First-principles data

Task: estimate the PBEsol result for trigonal aluminum niobium telluride AlNbTe2 (P-3m1).
Answer: bulk modulus B_0 55 GPa

Q: What does r²SCAN give for Sc12Co4IrSn (Immm)?
A: The bulk modulus B_0 is 83 GPa.

Q: What does r2SCAN+rVV10 give for ilmenite-type TiSnO3 (R-3)?
A: The bulk modulus B_0 is 44 GPa.
In experiments on it, the bulk modulus is 23 GPa (synchrotron powder diffraction in a diamond anvil cell to 19 GPa).

Q: What does r²SCAN give for orthorhombic yttrium mercury indium sulfide YHgInS4 (Imma)?
A: The bulk modulus B_0 is 68 GPa.

Task: estimate the r²SCAN result for monoclinic strontium calcium zirconium nitride SrCa2Zr6N9 (C2/m).
Answer: bulk modulus B_0 196 GPa

Task: estimate the r2SCAN+rVV10 result for monoclinic NaCaHO (Cm).
Answer: bulk modulus B_0 56 GPa

Q: What does r²SCAN give for rhombohedral Nb2CoAl3 intermetallic (R-3m)?
A: The bulk modulus B_0 is 164 GPa.

Q: What does r²SCAN give for triclinic potassium tantalum selenide K4Ta2Se9 (P1)?
A: The bulk modulus B_0 is 13 GPa.

Task: estimate the r²SCAN result for LuMgCu (P-62m).
Answer: bulk modulus B_0 69 GPa

Task: estimate the r2SCAN+U result for ZnV2O4(OH)2 (Pnma).
Answer: bulk modulus B_0 104 GPa

Q: What does r²SCAN give for Cu11ZnGa4 (Cmm2)?
A: The bulk modulus B_0 is 144 GPa.

Q: What does r²SCAN give for orthorhombic cobalt nickel germanide Co2NiGe3 (P2_12_12_1)?
A: The bulk modulus B_0 is 156 GPa.

Task: estimate the LDA result for tetragonal lanthanum copper phosphide LaCu4P2 (P4_2/mnm).
Answer: bulk modulus B_0 139 GPa

Q: What does r²SCAN give for FeTiTe (F-43m)?
A: The bulk modulus B_0 is 157 GPa.

Task: estimate the r2SCAN+rVV10 result for monoclinic vanadium oxide V2O5 (C2/m).
Answer: bulk modulus B_0 59 GPa
In experiments on V2O5 (Pmmn), the bulk modulus is 50 GPa.

Q: What does r²SCAN give for ScHf2N (C2221)?
A: The bulk modulus B_0 is 131 GPa.

Task: estimate the r²SCAN result for cubic molybdenum platinum nitride Mo3PtN (Pm-3m).
Answer: bulk modulus B_0 302 GPa

Q: What does r²SCAN give for orthorhombic hafnium zinc gallium phosphide HfZnGa5P7 (C222)?
A: The bulk modulus B_0 is 84 GPa.

Task: estimate the r2SCAN+U result for Bi2Mg7O10 (P21).
Answer: bulk modulus B_0 95 GPa

Task: estimate the r2SCAN+rVV10 result for tetragonal tantalum tungsten indium selenide Ta12W4InSe7 (P4mm).
Answer: bulk modulus B_0 110 GPa

Q: What does r²SCAN give for monoclinic lanthanum nickel silicide La2NiSi (P2_1/m)?
A: The bulk modulus B_0 is 62 GPa.

Task: estimate the r²SCAN result for rhombohedral yttrium thorium oxide Y15ThO24 (R-3).
Answer: bulk modulus B_0 148 GPa

Q: What does r²SCAN give for Co3PdPt2 (P63/mcm)?
A: The bulk modulus B_0 is 195 GPa.

Task: estimate the r2SCAN+rVV10 result for triclinic Zr2VW2ReO16 (P1).
Answer: bulk modulus B_0 112 GPa